Simulation summary

| Crystal | Symmetry | System | Functional | Remark | Result | measured |
|---|---|---|---|---|---|---|
| ZrCr6Ge6 | P6/mmm | - | r2SCAN | - | electronic DOS in a window of about ±0.4 eV centered on the Fermi energy 0.730 states/eV per atom | - |
| Al | P31m | - | HSE06 | doubtful | electronic DOS in a window of about ±0.4 eV centered on the Fermi energy 0.405 states/eV per atom | - |
| Sc4RuCu2Ga(10-10) slab | R-3m | film 5.3 angstroms in thickness | PBEsol | - | γ_surf 1.72 J m⁻² | - |
| ZrV2Ga4 | I4/mmm | - | r2SCAN-L | - | electronic DOS in a window of about ±0.4 eV centered on the Fermi energy 0.488 states/eV per atom | - |
| TaTi2Cr3P3 | Amm2 | - | HSE06 | - | volume per atom 12.6 Å3/atom | - |
| Mn3Ga2Al | Cmmm | (100) surface, 7.6 Å film | LDA | - | largest atomic spin magnetic moment 3.443 μ_B | - |
| La2Au3AgSi4 | P-4m2 | neutral Ag_{Au} center (5-fold site), supercell of 30 atoms | r2SCAN+rVV10 | - | electronic DOS in a window of about ±0.4 eV centered on the Fermi energy 0.308 states/eV per atom | - |
| Ti3Ge | Cmcm | - | r2SCAN+SOC | - | electronic DOS in a window of about ±0.2 eV centered on the Fermi energy 0.747 states/eV per atom | - |
| Au2InSn | - | (11-20)-cut slab, with a thickness of about 8 Å, orientation given in the ordered crystal's own axes | PBEsol | - | electronic DOS in a window of about ±0.2 eV centered on the Fermi energy 0.390 states/eV per atom | - |
| CsVS2O8 | P-3 | neutral Va_{O} center (4-fold site), supercell of 36 atoms | PBEsol | - | total spin moment per cell 6 μ_B; largest atomic spin magnetic moment 1.597 μ_B | - |
| BaRhIrSn2(100) slab | I-4m2 | film 8.9 angstroms in thickness | LDA | - | vacuum work function 4.01 eV | - |
| Mg3Y3AgZn2 | P31m | neutral Vac_{Y} center, 27-atom cell, μ_i = μ_i(pure element) | r2SCAN | - | defect formation energy 2.81 eV | - |
| ordered Mg0.5Zn0.5O(100) slab | Pmmn | film 6.0 angstroms in thickness | HSE06 | - | calculated E_g (direct) 2.480 eV | Mg0.5Zn0.5O (alloy, P63mc): band gap = 4.5 eV (film) |
| scheelite-type CaMoO4(101) slab | I41/a | film 14.2 angstroms in thickness | PBEsol | - | ionization potential 6.19 eV | - |
| InAl7P2As6 | R3m | neutral Al vacancy (site 7 of 7), 48-atom cell | r2SCAN | - | average outward breathing displacement of the defect's nearest neighbours -0.144 Å; largest atomic shift in the host crystal 0.155 Å | - |
| Y6ZnSe5 | C2/m | - | PET-MAD-S 1.6 (machine-learned potential) | - | volume per atom 24.5 Å3/atom | - |
| CsRb2IrO4 | I-4m2 | neutral O vacancy, 32-atom cell | N12 | doubtful: the moment doesn't fit the electron count, so bands are partly filled on this k-mesh | total spin moment per cell 4.705 μ_B; largest atomic spin magnetic moment 1.086 μ_B | - |
| InGaZnO4 | R3m | Rh_{Ga} center, substituted fraction x = 1/4 | LDA | - | total spin moment per cell 2 μ_B; largest atomic spin magnetic moment 1.339 μ_B | - |
| Ta5W3 | P4/mmm | - | r2SCAN | - | lattice parameter a 3.242 Å; lattice parameter c 13.02 Å | - |
| alpha-PbO2-type SnO2 | - | Y_{Sn} center, substituted fraction x = 1/8 | r2SCAN+D3(BJ) | - | calculated largest E_g near the Fermi energy 2.331 eV; calculated energy gap between occupied and unoccupied states 0.000 eV | SnO2 (Pbcn): band gap = 3.74 eV (film, optical transmission) |
| AgInSe2 | P3m1 | - | PET-OMat-S (machine-learned potential) | - | c44 10.57 GPa; isotropic Poisson ratio (VRH) 0.371; polycrystalline longitudinal elastic wave velocity v_l 3.254 km/s; isotropic aggregate V_S 1.474 km/s; θ_D^el 160.6 K | AgInSe2 (I-42d): longitudinal speed of sound = 3.3 km/s (by ultrasonic resonance interference, on a polycrystal); AgInSe2 (chalcopyrite, I-42d): Debye temperature = 138 K (single crystal); AgInSe2 (tetragonal chalcopyrite, I-42d): transverse speed of sound = 1.515 km/s (ceramic, ultrasonic resonance interference) |
| TiMn2Sb | Fm-3m | Ge_{Sb} center, substituted fraction x = 1/8 | r2SCAN | doubtful | electronic DOS in a window of about ±0.4 eV centered on the Fermi energy 0.628 states/eV per atom; spin polarisation in the vicinity of the Fermi level -30.97 %; total spin moment per cell 36.34 μ_B; largest atomic spin magnetic moment 2.904 μ_B | - |
| ZrTiCuAu3 | Imm2 | - | BEEF-vdW | - | magnetization M 0.14 Bohr magnetons per atom | - |
| Ta9Mo | C2/m | - | PBEsol | - | volume per atom 17.4 Å3/atom | - |